DFT results

At the DFT (r2SCAN) level, Pb$_4$Ni$_3$Lu$_3$ (I-43d) shows a formation energy per atom of -0.31 eV/atom.

According to DFT-PBE, TlCsTe$_2$ (I4/mcm) has a magnetization M of 0.00 Bohr magnetons per atom.

According to DFT (r2SCAN), MnPtBe (P-62m) has a cell volume per atom of 12.8 Å³/atom.

According to DFT (r2SCAN), NaMn3Ti4O12 (Im-3) has a density ρ of 4.60 g cm⁻³, a formation energy with respect to competing phases of 30 meV/atom, a cohesion energy of 5.98 eV/atom and an electronic density of states at the Fermi level N(E$_F$) of 0.30 per eV per atom.

According to DFT (r2SCAN), FeRuTe4 (P21/c) has a cell volume per atom of 21.5 Å³/atom.

According to DFT (r2SCAN), TlSb4F13 (I-4) has a cell volume per atom of 16.7 Å³/atom. When it is measured, the volume is 16.99 Å³/atom (295 K, diffraction).

According to r2SCAN+rVV10, Ta$_3$Hf$_2$C$_3$Br (P-3m1) has a formation energy per atom of -0.93 eV/atom.

According to DFT (r2SCAN), GaMnY (P6$_3$/mmc) has a cell volume per atom of 20.9 Å³/atom.

At the DFT (r2SCAN) level, FeO2Tl (#166) shows a formation energy per atom of -1.15 eV/atom.

At the r2SCAN+rVV10 level, Pt$_2$SeS$_4$ (Cmcm) shows a magnetization M of 0.00 Bohr magnetons per atom.

According to DFT (r2SCAN), FeCoK$_2$O$_4$ (I-4) has a maximum local magnetic moment of 3.43 Bohr magnetons, a magnetization of 0.10 T and a magnetic energy difference ΔE = E$_{other}$ − E$_{FM}$ (lowest-energy other order) of -444 meV per magnetic atom.

According to r2SCAN+rVV10, Mn2CoH5O (I4mm) has a cell volume per atom of 7.9 Å³/atom.

At the r2SCAN+D3 level, Mg(H5O2)F3·4H2O (P-1) shows a density ρ of 1.74 g cm⁻³.

At the DFT (r2SCAN) level, MoTa$_3$B$_4$ (Pmm2) shows a cell volume per atom of 11.0 Å³/atom.

According to DFT (r2SCAN), VTaBa$_3$O$_8$ (P-3) has a theoretical electronic band gap of 4.14 eV.

According to DFT (r2SCAN), U2BC2 (I4/mmm) has an energy liberated by reaction with solid H2O of 3.14 eV per molecule.

At the r2SCAN, from the elastic constants level, double perovskite TiMgLa$_2$O$_6$ shows a polycrystalline P-wave velocity V$_P$ of 6.79 km s⁻¹, a polycrystalline transverse sound velocity of 3.87 km s⁻¹ and an elastic Debye temperature of 555 K.

At the r2SCAN+rVV10 level, HgAgNaO$_2$ (Cc) shows a formation energy with respect to competing phases of 51 meV/atom.

At the DFT (r2SCAN) level, ilmenite TiCdO$_3$ (R-3) shows a formation energy per atom of -2.56 eV/atom. As measured, TiCdO3 (R-3) has a formation enthalpy of -1231 kJ/mol, or -2.551 eV/atom (298 K, Barin's thermochemical tables).

According to r2SCAN+U+rVV10, MoCuCl$_4$ (Cmcm) has a cell volume per atom of 21.6 Å³/atom.

At the DFT (r2SCAN) level, Gd3Mg4Ag8 (Fm-3m) shows a magnetization M of 0.50 Bohr magnetons per atom.

According to DFT-PBE, C15 Al$_2$Tm has a cell volume per atom of 19.8 Å³/atom.

At the r2SCANh level, AgK$_2$F$_6$ (C2/m) shows a magnetization M of 0.00 Bohr magnetons per atom.

At the DFT (r2SCAN) level, PaB$_2$ (P6/mmm) (spin polarization neglected) shows a density ρ of 11.69 g cm⁻³, a cohesion energy of 6.94 eV/atom and an electronic density of states at the Fermi level N(E$_F$) of 0.489 per eV per atom.